Computed values

* CsAuZnSe2 (Cmme, #67): rev-vdW-DF2 mean atomic volume 29.1 Å3/atom
* Au3GaSb2 (I4/mmm): PET-OMat-S (machine-learned potential) mean atomic volume 23.1 Å3/atom
* calcium hydride (CaH2) (Fm-3m, #225): TPSS mean atomic volume 13.1 Å3/atom [expt.: CaH2 (Pnma): volume 12.25 Å³/atom (150 K, diffraction)]
* Ta2Hf2Ru (I4/mmm, #139): MACE-MPA-0 (machine-learned potential) mean atomic volume 18.8 Å3/atom
* TaNb6Au (Pm-3, #200): r2SCAN mean atomic volume 18.1 Å3/atom
* R-phase bismuth ferrite, -0.5% [0001] uniaxial strain: HSE06 mean atomic volume 12.5 Å3/atom [expt.: unstrained BiFeO3 (R3c): volume 12.47 Å³/atom (295 K, diffraction)]
* Sc2Co (I4/mcm, #140): HSE03 mean atomic volume 18.5 Å3/atom [expt.: volume 19.04 Å³/atom (diffraction)]
* SnSi6C (Pm, #6), -0.75% equibiaxial strain in (100): HISS mean atomic volume 18.1 Å3/atom
* PdAg (Fd-3m, #227): r2SCAN mean atomic volume 15.9 Å3/atom
* ordered Rb0.5Cs2.5P (P3m1, #156): LDA mean atomic volume 39.8 Å3/atom
* TaCrMn (Imma, #74): r2SCAN mean atomic volume 13.6 Å3/atom
* Ga2TeSe (P-6m2), +1.2% uniaxial strain along [11-20]: rVV10 mean atomic volume 28.7 Å3/atom
* ordered Sn0.2Si0.8 (C2/m, #12): HSEsol mean atomic volume 22.2 Å3/atom
* Ga2AlNSb2 (Imm2): HSE06 mean atomic volume 21.2 Å3/atom
* CdZnSe2 (P-4m2), -1% biaxial strain in the (001) plane: Stillinger-Weber (force field) mean atomic volume 24.8 Å3/atom
* Ga5As4Sb (Imm2): PBEsol mean atomic volume 23.8 Å3/atom